DFT results

Compound  Space group  Method  Remark  Result  experimental value
Hg(OH)F  P212121, #19  r²SCAN  -  gap slope with pressure -85.5 meV/GPa; calculated gap slope with log volume 3.63 eV; calculated least direct gap slope with log volume 2.18 eV; hydrostatic bulk modulus 42.4 GPa  -
Sr2ScInSe5  Cmc21, #36  r²SCAN+rVV10  -  gap slope with pressure -19.9 meV/GPa; calculated gap slope with log volume 0.88 eV; hydrostatic bulk modulus 44.5 GPa  -
calcite-type InBO3  R-3c, #167  r²SCAN  -  gap slope with pressure 57.1 meV/GPa; calculated gap slope with log volume -9.56 eV; calculated least direct gap slope with log volume -10.1 eV; hydrostatic bulk modulus 167 GPa  bulk modulus 158 GPa (synchrotron powder XRD in a diamond anvil cell at room temperature)
C16H12  P21/c, #14  r²SCAN+rVV10  -  gap slope with pressure -74.0 meV/GPa; calculated gap slope with log volume 0.86 eV; calculated least direct gap slope with log volume 0.51 eV; hydrostatic bulk modulus 11.6 GPa  -
half-Heusler LaPdBi  -  r²SCAN+rVV10  -  gap slope with pressure 2.0 meV/GPa; calculated gap slope with log volume -0.16 eV; calculated least direct gap slope with log volume -5.96 eV; hydrostatic bulk modulus 79.9 GPa  -
ZnRhF7  Imma, #74  r²SCAN  -  gap slope with pressure -36.8 meV/GPa; calculated gap slope with log volume 0.40 eV; calculated least direct gap slope with log volume 0.33 eV; log moment slope with log volume 0.12; hydrostatic bulk modulus 10.9 GPa  -
MoO2  R3m, #160  r²SCAN+U+rVV10  -  gap slope with pressure -10.8 meV/GPa; calculated gap slope with log volume 0.59 eV; calculated least direct gap slope with log volume 1.41 eV; hydrostatic bulk modulus 54.3 GPa  -
MgScRhO4  Imma, #74  r²SCAN  -  gap slope with pressure 9.9 meV/GPa; calculated gap slope with log volume -1.62 eV; calculated least direct gap slope with log volume -1.62 eV; hydrostatic bulk modulus 163 GPa  -
C14H6CuN7  C2221, #20  r²SCAN+rVV10  -  gap slope with pressure -161 meV/GPa; calculated gap slope with log volume 1.53 eV; calculated least direct gap slope with log volume 0.56 eV; hydrostatic bulk modulus 9.5 GPa  -
MnBC5O5Cl2  Fdd2, #43  r²SCAN+U+rVV10  -  gap slope with pressure -72.1 meV/GPa; calculated gap slope with log volume 0.78 eV; calculated least direct gap slope with log volume 0.78 eV; hydrostatic bulk modulus 10.9 GPa  -
TiRuF6  R-3, #148  r²SCAN+U  -  gap slope with pressure -61.7 meV/GPa; calculated gap slope with log volume 1.24 eV; calculated least direct gap slope with log volume 0.54 eV; hydrostatic bulk modulus 20.1 GPa  -
Ba2MgWN4  Pmmn  r²SCAN  -  gap slope with pressure 16.2 meV/GPa; calculated gap slope with log volume -1.41 eV; calculated least direct gap slope with log volume -1.13 eV; hydrostatic bulk modulus 87.3 GPa  -
CuAt  I4/m, #87  r²SCAN+rVV10  -  gap slope with pressure -3.1 meV/GPa; calculated gap slope with log volume 0.04 eV; calculated least direct gap slope with log volume 1.10 eV; hydrostatic bulk modulus 14.4 GPa  -
TlNO3-III  Pnma, #62  r²SCAN  -  gap slope with pressure -19.8 meV/GPa; calculated gap slope with log volume 0.57 eV; calculated least direct gap slope with log volume 0.53 eV; hydrostatic bulk modulus 28.5 GPa  bulk modulus 23.5 GPa
LiOsF6  R-3, #148  r²SCAN  -  gap slope with pressure -15.9 meV/GPa; calculated gap slope with log volume 0.26 eV; calculated least direct gap slope with log volume 0.19 eV; log moment slope with log volume 0.01; hydrostatic bulk modulus 16.4 GPa  -
ordered Hg0.5Cd0.5Se  Cm, #8  r²SCAN+rVV10  -  gap slope with pressure 31.7 meV/GPa; calculated gap slope with log volume -1.70 eV; calculated least direct gap slope with log volume -1.70 eV; hydrostatic bulk modulus 53.7 GPa  -
CuPtTeO6  C2/c  r²SCAN  -  gap slope with pressure 6.8 meV/GPa; calculated gap slope with log volume -0.73 eV; calculated least direct gap slope with log volume -1.86 eV; log moment slope with log volume 0.03; hydrostatic bulk modulus 107 GPa  -
CaZn7O8  P3m1, #156  r²SCAN  -  gap slope with pressure 12.9 meV/GPa; calculated gap slope with log volume -1.76 eV; hydrostatic bulk modulus 137 GPa  -
NASICON-type Li3In2(PO4)3  R-3, #148  r²SCAN  -  gap slope with pressure 58.9 meV/GPa; calculated gap slope with log volume -5.55 eV; calculated least direct gap slope with log volume -6.16 eV; hydrostatic bulk modulus 94.2 GPa  -
C16H10S2  P-1  r²SCAN+rVV10  -  gap slope with pressure -73.0 meV/GPa; calculated gap slope with log volume 0.79 eV; calculated least direct gap slope with log volume 0.79 eV; hydrostatic bulk modulus 10.8 GPa  -
erbium aluminum garnet (Er3Al5O12)  -  r²SCAN  4f levels left out  gap slope with pressure 3.3 meV/GPa; calculated gap slope with log volume -0.63 eV; calculated least direct gap slope with log volume -0.63 eV; hydrostatic bulk modulus 194 GPa  -
spinel ZnCr2Se4  -  r²SCAN  -  gap slope with pressure -32.3 meV/GPa; calculated gap slope with log volume 2.54 eV; calculated least direct gap slope with log volume 3.00 eV; log moment slope with log volume 0.45; hydrostatic bulk modulus 78.5 GPa  bulk modulus 74.2 GPa (powder, 300 K, synchrotron XRD in diamond anvil cell)
TiV3O8  P1, #1  r²SCAN+U  -  gap slope with pressure -30.0 meV/GPa; calculated gap slope with log volume 5.03 eV; calculated least direct gap slope with log volume 3.60 eV; log moment slope with log volume 0.35; hydrostatic bulk modulus 167 GPa  -
Ho2(C2O4)(HPO3)2·4H2O  P-1, #2  r²SCAN  4f levels left out  gap slope with pressure 11.0 meV/GPa; calculated gap slope with log volume -0.49 eV; calculated least direct gap slope with log volume 0.14 eV; hydrostatic bulk modulus 44.2 GPa  -